DFT results

Q: What does LDA give for TiCoNi₂Al₂ (Amm2, no. 38)?
A: The electronic density of states near the Fermi level (within about 0.2 eV) is 0.628 states/eV per atom.

Task: estimate the PBEsol result for a sheet of Bi2Te3.
Answer: wavenumber of the lowest-lying optical phonon at the Brillouin zone centre (negative if imaginary) 38.59 cm^-1

Q: What does PBE give for GaBAsSb (R3m, no. 160)?
A: The density is 5.665 g/cm³, the mean nearest-neighbour (NN) spacing is 2.282 Å, the length of lattice vector a is 3.338 Å, the lattice constant c is 25.27 Å and the average B-site bond length (4 nearest neighbors) is 2.116 Å.

Task: estimate the r2SCAN result for NbTi₃O₈ (P6₃mc, no. 186).
Answer: total energy with respect to the C2/m structure 90.44 meV/atom

Q: What does r2SCAN give for Ti₃SnO₈ (Immm, no. 71)?
A: The length of lattice vector a is 6.032 Å, the b-axis lattice constant is 6.564 Å, the lattice constant c is 6.568 Å, the density is 4.984 g/cm³ and the mean nearest-neighbour (NN) spacing is 1.962 Å.

Q: What does RPBE give for KCaZrBiO₆ (F4̄3m, no. 216)?
A: The computed energy gap is 1.79 eV.

Q: What does PBE give for a two-dimensional crystal of PbCl₂ (+4.5% biaxial strain in its plane) (remark: without LO-TO splitting)?
A: The maximum zone-center phonon frequency (no LO-TO splitting) is 155 cm^-1.

Task: estimate the PBEsol result for In₃Ga₂AlN₆ (P3m1, no. 156) (+1% uniaxial strain along [0001]).
Answer: V/N 13.3 Å³ per atom

Task: estimate the GFN1-xTB (tight binding) result for rock-salt SiC (remark: doubtful: it includes the strain energy of another functional's geometry).
Answer: total energy with respect to the R3m structure 872.1 meV/atom

Q: What does PBE give for Ru₃RhCo₂Al₆ (Cm, no. 8) (-1.2% biaxial strain in the (001) plane) (remark: doubtful)?
A: The electronic density of states near the Fermi level (within about 0.4 eV) is 0.473 states/eV per atom.

Task: estimate the LDA result for Ba8NBi4F (C2/m) (+1% uniaxial strain along [001]).
Answer: ΔE vs. the undeformed cell 0.698 meV/atom and tension-positive uniaxial stress 0.622 GPa

Q: What does LDA give for Zn₃S₂Se (Cm, no. 8) (Cm order)?
A: The E_f is -0.81 eV atom⁻¹.

Q: What does PBE give for Heusler LiAg₂In?
A: The wavenumber of the lowest-lying optical phonon at the Brillouin zone centre (negative if imaginary) is 84.01 cm^-1.

Q: What does MACE-MPA-0 (machine-learned potential) give for HfZr3V2N6 (P-3m1) (remark: without LO-TO splitting)?
A: The maximum zone-center phonon frequency (no LO-TO splitting) is 421 cm^-1.

Task: estimate the PBE+D3(BJ) result for TaW2MoS8 (P3m1).
Answer: V/N 17.7 Å³ per atom

Q: What does PET-MAD-S 1.6 (machine-learned potential) give for a two-dimensional crystal of HfS₂?
A: The in-plane ⟨Y_2D⟩ is 72.06 N/m.

Q: What does optB86b-vdW give for PbGe₇ (P3m1, no. 156)?
A: The electronic density of states near the Fermi level (within about 0.2 eV) is 0.142 states/eV per atom.

Task: estimate the PBE result for PbGe₃ (R3m, no. 160).
Answer: V/N 28.5 Å³ per atom

Q: What does PBEsol give for VMnAl2B2 (Amm2) (+2% biaxial strain in the (001) plane, other dimensions held) (remark: doubtful)?
A: The ΔE vs. the undeformed cell is 10.17 meV/atom.

Q: What does PBEsol give for NbNi (P6̄m2, no. 187)?
A: The V/N is 14.1 Å³ per atom.

Q: What does PBE+D3(BJ) give for In₃Se₂S (Cm, no. 8) (+2% biaxial strain in the (100) plane)?
A: The computed energy gap is 0.39 eV.

Q: What does PBE give for Nd₅Mn₂B₂C₅ (Cmmm, no. 65)?
A: The length of lattice vector a is 8.109 Å, the b-axis lattice constant is 15.35 Å and the lattice constant c is 3.586 Å.

Task: estimate the r2SCAN result for ordered GeSe₀.₈Te₀.₂ (C2/m, no. 12) (at 1 GPa).
Answer: length of lattice vector a 13.26 Å, b-axis lattice constant 4.006 Å, lattice constant c 9.812 Å, density 5.901 g/cm³, mean nearest-neighbour (NN) spacing 2.762 Å and ΔV/V_0 -1.799 %

Task: estimate the PBE result for YMn₂O₄ (C2/c, no. 15) (+2% biaxial strain in the (001) plane) (remark: not the ground state).
Answer: maximum first-shell bond length around yttrium 2.270 Å and relative change in the (001) interplanar spacing -2.404 %

Task: estimate the PBEsol result for Co₂NiSi₆ (Immm, no. 71).
Answer: maximum first-shell bond length around silicon 2.691 Å

Task: estimate the PET-MAD-S 1.6 (machine-learned potential) result for GeSi₅ (P3m1, no. 156) (at 1 GPa).
Answer: wavenumber of the lowest-lying optical phonon at the Brillouin zone centre (negative if imaginary) 57.92 cm^-1

Task: estimate the PBEsol result for KScSn2O6 (P4/mmm) (at 12 GPa).
Answer: ΔV/V_0 -6.209 %

Q: What does PBE give for NiCu₂ (I4/mmm, no. 139) (+1.6% biaxial strain in the (001) plane)?
A: The wavenumber of the lowest-lying optical phonon at the Brillouin zone centre (negative if imaginary) is 160.2 cm^-1.

Task: estimate the MACE-MPA-0 (machine-learned potential) result for calcite-type FeBO3 (R-3c) (remark: not the ground state).
Answer: V/N 9.3 Å³ per atom
In the lab, it shows a volume of 8.95 Å³/atom (diffraction).

Task: estimate the r2SCAN+D3(BJ) result for SnO2 (P3121) (+1% biaxial strain in the (10-10) plane, other dimensions held) (remark: doubtful).
Answer: orientationally averaged effective hole mass (harmonic average) 3.867 m0

Task: estimate the PBE result for ordered In₀.₅Al₀.₅ (R3̄m, no. 166).
Answer: electronic density of states near the Fermi level (within about 0.2 eV) 0.445 states/eV per atom and Fermi velocity averaged over the Fermi surface 13.52 10⁵ m/s

Q: What does SevenNet-l3i5 (machine-learned potential) give for PbSiC2 (P3m1)?
A: The V/N is 14.2 Å³ per atom.